[DFT (PBEsol)] CdZn₂PBr₃ (Pm): calculated bandgap = 1.53 eV
[HSE06 hybrid DFT] Cr3Si-type V₃Ge, uniaxial strain ∥ [110]: -2.4%: calculated bandgap = 0.00 eV [expt.: unstrained V3Ge (Pm-3n): band gap = 0 eV (a metal, no gap)]
[HISS] TiAgAl6 (P4/mmm), on the lattice of TiCuAl6: calculated bandgap = 0.00 eV
[LMBJ] K₃Bi₃TeS₂Se₃ (Cm): calculated bandgap = 1.78 eV